[WC] trigonal HIrS2 in P3m1: calculated lowest direct bandgap = 1.595 eV
[r²SCAN+rVV10] hexagonal CaCdOSe in P63mc: calculated lowest direct bandgap = 1.590 eV
[HSE06] In3PAs2 in Cmc21: calculated lowest direct bandgap = 0.784 eV; vs experiment: In3PAs2 (alloy, F-43m): band gap = 0.7 eV (0 K, transmission edge and photoluminescence)
[r²SCAN+D3(BJ)] orthorhombic S in C2221, under biaxial strain of -0.75% in the (001) plane: calculated lowest direct bandgap = 2.069 eV
[HSE06] Y2TeSeF2 in C2/m, +1% biaxial strain in the (010) plane: calculated lowest direct bandgap = 1.589 eV
[PBEsol0] monoclinic Be2Zn3CdSe2Te4 in C2, under uniaxial strain of +2% in the [100] direction, other dimensions fixed: calculated lowest direct bandgap = 2.604 eV
[PBEsol] tetragonal GaAlN2 in P4/mmm, under uniaxial strain of +3% in the [100] direction, other dimensions fixed: calculated lowest direct bandgap = 1.606 eV
[r2SCAN] BeS in P42/mnm, +1% uniaxial strain along [001], other dimensions held: calculated lowest direct bandgap = 4.396 eV
[r2SCAN] cubic Ba2ZnSn in Fm-3m (remark: doubtful: the gap is so narrow that the bands may be crossed or inverted): calculated lowest direct bandgap = 0.228 eV
[DD-r²SCANH] Ba2AgO2F in R-3m: calculated lowest direct bandgap = 5.186 eV
[LDA] Sr3PbSe4 in P4/mmm, +1% biaxial strain in the (001) plane, other dimensions held: calculated lowest direct bandgap = 1.223 eV
[HISS] monoclinic Zn2Cd2Se3Te in Pm: calculated lowest direct bandgap = 1.451 eV